{"formula": "orthorhombic O4 Si1 Ti1", "sg": "Pmma, No. 51", "xc": "r2SCAN", "computed energy gap [eV]": 3.70}
{"formula": "hexagonal Mo1 N2 Zr1", "sg": "P-6, No. 174", "xc": "PW91", "computed energy gap [eV]": 0.00}
{"formula": "Sr2ZrTiO6", "sg": "P4mm", "xc": "PBE0", "computed energy gap [eV]": 4.17}
{"formula": "cubic La1 O3 V1", "sg": "Pm-3m, No. 221", "xc": "HSE03", "computed energy gap [eV]": 0.00, "measured": "La1 O3 V1 (Pnma): optical gap 1.1 eV (at an unstated temperature)"}
{"formula": "Ta2TiC3", "sg": "P-3m1", "case": "-1.5% biaxial strain in the (11-20) plane", "xc": "PBE", "computed energy gap [eV]": 0.00}
{"formula": "Sn3PbSe2Te2", "sg": "I4/mmm", "xc": "r2SCAN", "computed energy gap [eV]": 0.00}
{"formula": "orthorhombic Al2 La1 O6 Y1", "sg": "Imm2, No. 44", "xc": "LDA", "computed energy gap [eV]": 4.01}
{"formula": "rhombohedral K1 O3 Rb1 Sn2", "sg": "R-3m, No. 166", "case": "(0001) biaxial strain, ε = +0.5%", "xc": "HSE06@PBE", "computed energy gap [eV]": 1.65}
{"formula": "rhombohedral Cu2 Ga1 O8 Sc3", "sg": "R-3m, No. 166", "case": "(11-20) biaxial strain, ε = +3%", "xc": "r2SCAN", "computed energy gap [eV]": 0.28}
{"formula": "tetragonal ordered Sr0.5Ca0.5VO3", "sg": "P4/mmm, No. 123", "xc": "PBEsol", "computed energy gap [eV]": 0.00}
{"formula": "monoclinic Al3 As1 Ga3 N5", "sg": "Cm, No. 8", "case": "(001) biaxial strain, ε = -1%", "xc": "r2SCAN", "computed energy gap [eV]": 0.00}
{"formula": "4H-ZnS", "sg": "P63mc", "xc": "HSE06@PBE", "computed energy gap [eV]": 3.20, "measured": "band gap 3.85 eV (4H)"}
{"formula": "γ-Y2Si2O7", "sg": "P21/c, No. 14", "case": "(001) biaxial strain, ε = -2.25%", "xc": "HSE06@PBE", "computed energy gap [eV]": 6.85}
{"formula": "trigonal Br1 I1 Mg1", "sg": "P3m1, No. 156", "case": "uniaxial strain ε = +1.6% along [11-20]", "xc": "GW (G0W0@PBE)", "computed energy gap [eV]": 4.82}
{"formula": "InH2Cl", "sg": "P6/mmm", "xc": "LDA", "computed energy gap [eV]": 0.00}
{"formula": "trigonal ordered W0.5Mo0.5SeTe", "sg": "P3m1, No. 156", "case": "(0001) biaxial strain, ε = +1.5%", "xc": "PBE0", "computed energy gap [eV]": 1.63}